Calculated properties

Ti$_6$PdSb in Pm$\bar{3}$, #200 was studied in DFT-PBEsol, where its mean density of states in a window of roughly ±0.4 eV centred on E$_F$ equals 1.141 states/eV per atom, its Voigt–Reuss–Hill shear modulus equals 64.48 GPa, its Hill-averaged Young's modulus equals 167.3 GPa, its elastic stiffness constant C$_{11}$ equals 237.2 GPa, its elastic stiffness constant C$_{12}$ equals 87.99 GPa and its elastic stiffness constant C$_{44}$ equals 58.50 GPa.
the LiSr$_2$RuO$_6$(100) surface in I4/m, #87 (10.9 Å film) was studied in r2SCAN+rVV10, where its net magnetic moment μ equals 0.10 μ_B/atom.
Within DFT-PBEsol, Te replacing Sn in Sr$_2$SnO$_4$ in Cmce, #64 (1 in 4) is found to have a computed widest band gap in the vicinity of the Fermi level of 2.118 eV and a computed E$_{LUMO}$ − E$_{HOMO}$ of 2.118 eV. In the lab, undoped Sr2SnO4 (Cmce) shows an optical gap of 4.6 eV (roughly, at an unstated temperature, by optical absorption).
Within WC, the BaCaGe(100) surface in Pnma, #62 (12.7 Å film) is found to have an ionisation energy of 2.97 eV.
Neutral P on the Sb site in In$_4$P$_2$AsSb in P$\bar{4}$m2, #115 (32-atom cell, from the pure elements) was studied in PET-OMAD-S (machine-learned potential), where its formation enthalpy equals -0.31 eV.
Nb substituting for Sn in Cu2ZnSnS4 in Pmn21 (1 in 4) was studied in GW (G0W0@r2SCAN), where its computed widest band gap in the vicinity of the Fermi level equals 0.564 eV.
Within HISS, a neutral Zr vacancy (8-fold site) in Zr$_{10}$Ga$_3$Sb$_3$ in P$\bar{6}$2m, #189 (32-atom cell) is found to have a mean density of states in a window of roughly ±0.4 eV centred on E$_F$ of 0.443 states/eV per atom.
Within HISS, a (100)-oriented film of Fe$_4$Pd$_4$Ni$_5$ (about 9 Å thick (on the ordered crystal's own axes), with Mn for the outermost Fe) (remark: doubtful: the cells may be in different spin or electronic states, so their differences needn't come from the stated change) is found to have a mean density of states in a window of roughly ±0.2 eV centred on E$_F$ of 0.156 states/eV per atom and a spin polarization near the Fermi level of -14.49 %.